DFT results

formula	symmetry	system	experiment	method	remark	result
NaCuIn2Te4	I-4, No. 82	temperature: 600, bands: hse06, carriers: holes, doping: 19	-	strained cells' stresses (r2SCAN)	-	longitudinal elastic modulus (AMSET input) 50 GPa
Lu2Ir5InB2	Cmmm	-	-	DFT-r2SCAN	-	formation enthalpy -0.60 eV atom⁻¹
Sr2CuBi	Fm-3m	temperature: 300, bands: hse06, carriers: electrons, doping: 19	-	strained cells' stresses (r2SCAN+rVV10)	-	longitudinal elastic modulus (AMSET input) 65 GPa
magnesium cyanamide (MgCN2)	I-42d, No. 122	-	-	DFT-HSE06	-	computed E_gap 5.18 eV
MgNb4Se8	F-43m, No. 216	temperature: 600, bands: hse06, carriers: holes, doping: 19	-	phonons at Γ and the response to a field (r2SCAN)	-	static dielectric constant used in AMSET 19.7; effective polar-optical-phonon (POP) energy 23 meV
CsCuF3	I4/mcm, No. 140	-	-	r2SCAN+U	-	V/N 16.2 Å³ per atom
MgSbSe2Cl	P21/m, No. 11	-	-	HSE06+D3	-	ion-clamped dielectric constant 6.30; min. optical phonon freq. (Γ point) 52 cm^-1; highest zone-centre vibrational frequency including the LO shift 343 cm^-1
Sc11TiO16	I4/mmm, No. 139	-	-	DFT-r2SCAN	-	computed E_gap 0.00 eV
MgCu2-type ZrV2	-	start: r²SCAN	-	G0W0@r2SCAN	-	inelastic lifetime τ of 2 eV electrons in the G0W0 approximation 6.0 fs; electron IMFP at 2 eV (G0W0) 1.2 nm; τh at 2 eV (G₀W₀) 1.9 fs; hot-hole inelastic mean free path λh at 2 eV from one-shot GW 0.5 nm; electron IMFP at 5 eV (G0W0) 0.4 nm
VMn2Co3Ge3	Amm2, No. 38	(120) surface	-	DFT-r2SCAN	-	work function φ 4.19 eV
P-phase sodium niobate	-	-	bulk modulus 157.5 GPa (298 K)	DFT-r2SCAN	-	compression modulus 119 GPa
Hf2NbAl	Cmcm, No. 63	-	-	r2SCAN, quasi-harmonic to first order	-	r²SCAN orientation-averaged coefficient of linear thermal expansion at 300 K 7.7 10⁻⁶/K; mean linear CTE (300–1000 K, r2SCAN) 8.2 10⁻⁶/K; thermodynamic Gruneisen parameter γth at T = 300 K from the r2SCAN meta-GGA 1.40; r2SCAN thermal pressure coefficient at 300 K 2.89 MPa/K
Tl2CdSiTe4	I-42m	temperature: 300	-	Boltzmann equation in the hybrid HSE06	-	mean ratio of phonon linewidth to phonon frequency at 300 K from the Boltzmann equation with HSE06 force constants 19.75 %
HfTe2O8	P21, No. 4	-	-	DFT-HSE06	-	computed minimum direct band gap 3.05 eV
Fe4Al3Ge	P4/mmm	-	-	DFT-r2SCAN	-	V/N 12.3 Å³ per atom
MnVO4	P-1, No. 2	-	-	r2SCAN+U	-	computed E_gap 1.23 eV
Ba2LaAuO6	R-3	-	-	DFT-r2SCAN	-	volumetric mass density 7.39 g/cm3; energy relative to competing phases 12 meV per atom; crystal binding energy relative to isolated atoms 5.11 eV atom⁻¹
Na3In5F12	Im-3, No. 204	-	-	r2SCAN+rVV10, from the Fermi surface	-	⟨ħω_p⟩ 2.43 eV
AgScTe2	P3m1, No. 156	-	-	DFT-HSE06	-	computed E_gap 1.23 eV
CsSiAsTe	P63mc	temperature: 300	-	Boltzmann equation in the hybrid HSE06	-	average κL at 300 K (HSE06, BTE) 0.72 W m⁻¹ K⁻¹; min. principal κL (300 K, BTE, HSE06) 0.25 W m⁻¹ K⁻¹; anisotropy factor κ_lat(max)/κ_lat(min) at T = 300 K from the BTE with the HSE06 hybrid functional 6.71; mean ratio of phonon linewidth to phonon frequency at 300 K from the Boltzmann equation with HSE06 force constants 3.95 %; κC/(κP + κC) at 300 K (phonon BTE, HSE06) 13.14 %
FeSn2SbO8	Cmmm, No. 65	temperature: 300	-	DFT-HSE06	without scattering by spins	largest principal value of the lattice thermal conductivity tensor at 300 K (HSE06, phonon BTE) 30.59 W m⁻¹ K⁻¹; average isotopically pure lattice thermal conductivity at 300 K (BTE, HSE06) 27.98 W m⁻¹ K⁻¹; lattice thermal conductivity κa at 300 K (Boltzmann transport, HSE06 hybrid functional) 26.22 W m⁻¹ K⁻¹; lattice thermal conductivity along the b axis at 300 K from the Boltzmann transport equation with HSE06 25.24 W m⁻¹ K⁻¹; HSE06 κph(300 K) along the crystallographic c axis from the Peierls–Boltzmann equation 30.59 W m⁻¹ K⁻¹
CaNb2O4	Pbcm	-	-	DFT-HSE06	-	formation enthalpy -2.77 eV atom⁻¹
Pt5Te4	P21/c, No. 14	-	-	DFT-r2SCAN	-	RMS Fermi velocity vF,rms 5.35 10⁵ m/s; plasma frequency for light polarized along a 3.47 eV; b-axis plasma frequency 3.59 eV; intraband plasma frequency for c-axis polarisation 2.84 eV
Co5Pt	Cmmm, No. 65	(151) surface	-	DFT-r2SCAN	-	E_surf 2.32 J/m²
Cu2HgSnTe4	I-42m	(001) surface	-	DFT-r2SCAN	-	E_surf 0.29 J/m²
Al2Ge2O7	C2/c, No. 15	-	-	DFT-r2SCAN	-	G-modulus 67 GPa; Young's modulus of elasticity 171 GPa
TlBiO2	Pbcm, No. 57	-	-	r2SCAN with the gap of HSE06, with independent particles	-	film extinction coefficient at 248 nm 1.59; film refractive index at 248 nm 2.54
Cu2HgSnTe2Se2	C2, No. 5	-	-	HSE06, intrinsic part, bands filled at 300 K	-	HSE06 SHC -5 ħ/e S/cm; HSE06 spin Hall conductivity with spin polarization parallel to the spin current 1 ħ/e S/cm
SrAl2O(BO3)2	P-6, No. 174	-	SrAl2O(BO3)2 (R32): volume 13.84 Å³/atom (diffraction)	DFT-r2SCAN	-	V/N 13.9 Å³ per atom
lanthanum vanadate (LaVO4)	P21/c, No. 14	-	-	r2SCAN+U	-	volumetric mass density 5.04 g/cm3; energy relative to competing phases 10 meV per atom
BaSnTe2	R-3m, No. 166	-	-	DFT-r2SCAN	-	G-modulus 20 GPa; Young's modulus of elasticity 51 GPa
TiTe5	Cmcm, No. 63	-	-	r2SCAN+rVV10	-	magnetization M 0.00 μB per atom